Formula & Space group & Case & Method & Remark & Result & experiment \\
\hline
SnGeS$_3$Se & P1 & - & r2SCAN & - & maximum distance from Se to its first-shell neighbors 2.538 Å & - \\
Ce2AsO2 & I4/mmm & - & SCAN & - & largest local magnetic moment (spin contribution) 0.534 μB & - \\
Pb$_4$S$_2$SeTe & Pm & (100) biaxial strain, ε = +0.75% & LDA (VWN) & doubtful: the gap is so narrow that the bands may be inverted & electron effective mass m* 0.26 m_0 & - \\
GeSiO$_3$ & Amm2 & - & HSE06@PBE & - & calculated band-gap energy 3.93 eV & - \\
Pb$_3$Ge$_7$C$_2$ & Cm & - & r2SCAN & - & density ρ 6.996 g cm⁻³; average nearest-neighbor distance ⟨d$_{NN}$⟩ 2.302 Å; lattice parameter a 16.59 Å; lattice constant b 3.478 Å & - \\
La$_4$Y$_2$O$_9$ & C2/m & (100) biaxial strain, ε = -2.25% & r2SCAN & - & reciprocal of the direction-averaged inverse hole effective mass 1.499 m_0; energy relative to the unstrained structure 9.456 meV/atom; avg. in-plane stress (+ = tension) -4.536 GPa & - \\
Fe$_{15}$Co & Pm$\bar{3}$m & - & PET-OMat-S (machine-learned potential) & - & ΔE$_f$ -0.01 eV atom⁻¹ & - \\
AuInSe$_2$ & P3m1 & - & PBEsol & - & lattice parameter a 4.293 Å; unit-cell parameter c 6.877 Å; density ρ 7.104 g cm⁻³; average nearest-neighbor distance ⟨d$_{NN}$⟩ 2.575 Å & - \\
BaPbTi2O6 & Pm & - & WC & - & calculated band-gap energy 1.88 eV & - \\
NdZnSbO & P4/nmm & +0.75% biaxial strain in the (001) plane & LDA & - & lattice parameter a 4.082 Å; unit-cell parameter c 9.247 Å; density ρ 7.488 g cm⁻³; average nearest-neighbor distance ⟨d$_{NN}$⟩ 2.490 Å; minimum first-shell coordination distance d$_{min}$ of O 2.303 Å; maximum distance from O to its first-shell neighbors 2.303 Å & unstrained NdZnSbO (ZrCuSiAs type, tetragonal, P4/nmm): a = 4.159, c = 9.454 Å (300 K, X-ray diffraction) \\
L11 PtPd & R$\bar{3}$m & (0001) biaxial strain, ε$_∥$ = -3%, ε$_⊥$ = 0 & MS2 & - & density of electronic states g(E) within roughly 0.2 eV on either side of the Fermi level 1.543 states/eV per atom; mean carrier speed at the Fermi energy 3.949 10⁵ m/s; energy relative to the unstrained structure 53.17 meV/atom; avg. in-plane stress (+ = tension) -21.17 GPa & - \\
AuAg$_2$In & P3m1 & (11$\bar{2}$0) biaxial strain, ε = +2.4% & PBE & - & volume 19.7 Å³ per atom & - \\
BaLaScO$_4$ & I4mm & - & PBEsol & - & volume 15.0 Å³ per atom & - \\
GaB$_7$N$_8$ & Imm2 & 1 GPa & r²SCAN+D3(BJ) & - & lattice parameter a 2.575 Å; lattice constant b 25.93 Å; unit-cell parameter c 4.542 Å; density ρ 2.820 g cm⁻³; average nearest-neighbor distance ⟨d$_{NN}$⟩ 1.475 Å; minimum first-shell coordination distance d$_{min}$ of Ga 1.643 Å & - \\
ZnO & F-43m & - & GW (G0W0@LDA) & - & calculated band-gap energy 2.23 eV & band gap 3.27 eV (zinc blende) \\
MgAgInSn & F$\bar{4}$3m & lattice fixed to that of MgAgHgSn & PBE & - & density of electronic states g(E) within roughly 0.2 eV on either side of the Fermi level 0.355 states/eV per atom; mean carrier speed at the Fermi energy 8.922 10⁵ m/s & - \\
LiMgBO3 & C2/c & - & r²SCAN+rVV10 & - & volume 8.9 Å³ per atom & - \\
SrAl2TiO6 & R32 & - & r2SCAN & - & density ρ 4.707 g cm⁻³; average nearest-neighbor distance ⟨d$_{NN}$⟩ 1.909 Å; lattice parameter a 5.193 Å; unit-cell parameter c 12.94 Å; mean Ti-site bond distance (CN = 3) 1.911 Å & - \\
CsICl$_2$ (cesium dichloroiodide) & R$\bar{3}$m & under +3% shear between [0001] and [1$\bar{1}$00] & MACE-MPA-0 (machine-learned potential) & without LO-TO splitting & ω$_{max}$(Γ) 258 cm⁻¹ & - \\
CdHgSTe & P3m1 & (0001) biaxial strain, ε$_∥$ = -1.5%, ε$_⊥$ = 0 & SevenNet-l3i5 (machine-learned potential) & - & lowest zone-centre optic mode frequency (negative when imaginary) 23.89 cm⁻¹ & - \\
In$_3$P$_2$As & C222 & +1.5% uniaxial strain parallel to [010] & GFN1-xTB (tight binding) & - & energy relative to the unstrained structure 0.751 meV/atom; longitudinal stress in uniaxial tension (+) or compression (−) 0.613 GPa & - \\
NaCuGaS3 & Imm2 & - & MACE-MPA-0 (machine-learned potential) & - & volume 19.1 Å³ per atom & - \\
W$_3$MoCrN$_5$ & P3m1 & +1% uniaxial strain parallel to [0001] & PBEsol & doubtful & net spin moment 0.06 μB/atom & - \\
TaGeC$_2$ & P6$_3$mc & - & r2SCAN & - & density of electronic states g(E) within roughly 0.4 eV on either side of the Fermi level 0.279 states/eV per atom & - \\
HfTiZr$_2$Se$_8$ & I$\bar{4}$2m & - & MACE-MPA-0 (machine-learned potential) & - & lowest zone-centre optic mode frequency (negative when imaginary) 14.08 cm⁻¹ & - \\
LiZn2Al2 & P4/nmm & - & PET-OMAD-S (machine-learned potential) & - & ΔE$_f$ 0.00 eV atom⁻¹ & - \\
ordered Si$_{0.5}$Ge$_{0.5}$ & C2/c & - & GFN1-xTB (tight binding) & - & electron effective mass m* 0.31 m_0 & - \\
Cs$_4$SnPBr$_3$ & P$\bar{6}$m2 & - & PBE & doubtful & density of electronic states g(E) within roughly 0.2 eV on either side of the Fermi level 0.199 states/eV per atom & - \\
cubic CsPbF3 & Pm-3m & - & PBE & - & lattice parameter a 4.896 Å; density ρ 5.620 g cm⁻³; average nearest-neighbor distance ⟨d$_{NN}$⟩ 2.651 Å; minimum first-shell coordination distance d$_{min}$ of F 2.448 Å; maximum distance from F to its first-shell neighbors 2.448 Å & a = 4.8 Å (diffraction), density 6 g/cm³ \\
Nb$_3$Fe$_8$Ga & P3m1 & - & PBE & - & volume 12.9 Å³ per atom & - \\
monoclinic Bi2SSeTe & No. 11 & - & PBE+D3(BJ) & - & density ρ 7.503 g cm⁻³; average nearest-neighbor distance ⟨d$_{NN}$⟩ 2.909 Å & - \\
Li6HgO4 & P42/nmc & - & PBEsol+U & - & volume 10.2 Å³ per atom & - \\